DFT-PBEsol predicts that Pb4SSe2Te in R3m (-1.5% biaxial strain in the (11-20) plane) (remark: doubtful: the gap is so narrow that the bands may be crossed or inverted) has a calculated band gap of 0.10 eV.

DFT (LDA) gives InScO3 in R3c a calculated band gap of 3.03 eV.

rev-vdW-DF2 gives ordered CaHf0.5Zr0.5P2 in P2/m a calculated band gap of 0.00 eV.

optB88-vdW predicts that Sr2CuO3 in Immm (biaxial ε∥ = +2%, (010) plane) has a calculated band gap of 0.00 eV. As measured, unstrained Sr2CuO3 (single-chain cuprate, Immm) has a band gap of 1.5 eV.

DFT-HSE06 gives Cs2RuClBr5 in I4mm (remark: doubtful) a calculated band gap of 1.61 eV.

DFT-HSE06 predicts that CdO in P63mc has a calculated band gap of 1.03 eV. In experiments on CdO (Fm-3m), the band gap is 0.8 eV.

M06-2X predicts that Ga2Al4P3As3 in P-4m2 has a calculated band gap of 3.88 eV.

DFT-HSE06 predicts that Ga6AlSb7 in R3m has a calculated band gap of 0.85 eV.

HISS+SOC predicts that Hf3TaO in Pm-3m (+3% strain applied along the [110] axis) has a calculated band gap of 0.00 eV.

DFT-HSE06 predicts that BaSrS2O8 in R-3 (at 10 GPa) has a calculated band gap of 8.61 eV.

DFT-HSE06 predicts that Cu5Al in F-43m has a calculated band gap of 0.00 eV.

DFT-r2SCAN gives InGa2P3 in P3m1 (+0.8% biaxial strain in the (0001) plane) a calculated band gap of 1.34 eV.

HSE12s+SOC predicts that CdPb4S2Se3 in Imm2 (cell parameters taken from CdHg4S2Se3) (remark: doubtful: the gap is so narrow that the bands may be crossed or inverted) has a calculated band gap of 0.08 eV.

vdW-DF3-opt1 predicts that Ti2Ag2NiCuZn2 in P-4m2 has a calculated band gap of 0.00 eV.

rVV10 gives MoO2I2 in C2/c (at 4 GPa) a calculated band gap of 0.00 eV.

LAK gives ordered Ga0.25Al0.75Sb0.75As0.25 in R3m a calculated band gap of 0.65 eV.

rVV10 predicts that Mo3S5Te in P31m has a calculated band gap of 0.47 eV.

DFT-HSE06 predicts that CdHfO3 in R-3 (+2.4% biaxial strain in (10-10), no Poisson relaxation) has a calculated band gap of 4.23 eV.

evGW0@r2SCAN predicts that CsCa4As3 in P4/mmm has a calculated band gap of 1.61 eV.

mBEEF predicts that Au3CuCl4 in I-42m (on the lattice of Ag3CuCl4) has a calculated band gap of 0.00 eV.

PBEsol+DMFT gives infinite-layer LaNiO2 (biaxial ε∥ = -3%, (100) plane) a calculated band gap of 0.00 eV.

DFT-r2SCAN predicts that Mg2ScSn in P4/mmm (biaxial ε∥ = +1.2%, (001) plane) has a calculated band gap of 0.00 eV.

DFT-HSE06 predicts that YGeNO2 in Imma has a calculated band gap of 2.95 eV.

DFT-HSE06 predicts that TaW4 in R-3m (+2% biaxial strain in (11-20), no Poisson relaxation) has a calculated band gap of 0.00 eV.